{"formula": "yttrium trifluoride (YF₃)", "sg": "Pm3̄m", "expt.": "YF3 (Pnma): volume = 11.96 Å³/atom (diffraction)", "xc": "PET-OMat-S (machine-learned potential)", "volume [Å³/atom]": 20.9}
{"formula": "hcp lanthanum metal", "case": "biaxially strained by +1.6% in the (0001) plane", "expt.": "unstrained La (Fm-3m): volume = 37.13 Å³/atom (diffraction)", "xc": "PET-OMat-S (machine-learned potential)", "volume [Å³/atom]": 38.4}
{"formula": "tantalum(V) oxide (Ta₂O₅)", "sg": "Pmm2", "case": "biaxially strained by -2% in the (001) plane", "expt.": "unstrained Ta2O5 (Pmmm): volume = 12.73 Å³/atom (diffraction)", "xc": "PET-OMAD-S+D3(BJ) (machine-learned potential)", "volume [Å³/atom]": 11.9}
{"formula": "zinc-blende AlP", "sg": "F-43m", "expt.": "band gap = 2.42 eV (298 K)", "xc": "GW (G0W0 from LDA)", "computed band gap [eV]": 2.40}
{"formula": "AsLiMn", "sg": "P4/nmm", "xc": "AM05", "remark": "doubtful: it includes the strain energy of another functional's geometry", "formation energy [eV/atom]": -0.45}
{"formula": "ClLaTe", "sg": "P6₃mc", "xc": "PBE+D3(BJ)", "density [g/cm³]": 5.104, "mean distance to the nearest neighbour [Å]": 3.001, "lattice constant a [Å]": 4.750, "lattice constant c [Å]": 10.06, "mean distance from the La site to its 6 nearest neighbours [Å]": 3.060}
{"formula": "Sn3Si3C4Ge2", "sg": "P3m1", "case": "-4.5% uniaxial strain along [1-100]", "xc": "DFT-LDA", "computed band gap [eV]": 0.00}
{"formula": "NaI", "sg": "Fm-3m", "case": "+1.6% biaxial strain in the (110) plane", "xc": "DFT-LDA", "energy relative to the unstrained cell [meV/atom]": 1.845, "mean in-plane stress, positive in tension [GPa]": 0.590}
{"formula": "CdIMnP", "sg": "Cm", "case": "biaxially strained by -1% in the (001) plane", "xc": "GGA-PBEsol", "volume [Å³/atom]": 23.4}
{"formula": "PdPt₂V", "sg": "P2₁/m", "xc": "GGA-PBE", "magnetic moment [μB/atom]": 0.00}
{"formula": "CdCu₂O₄Zn", "sg": "Pmm2", "xc": "GGA-PBEsol", "volume [Å³/atom]": 10.3}
{"formula": "B4N3P", "sg": "P-6m2", "xc": "DFT-LDA", "formation energy [eV/atom]": -0.41}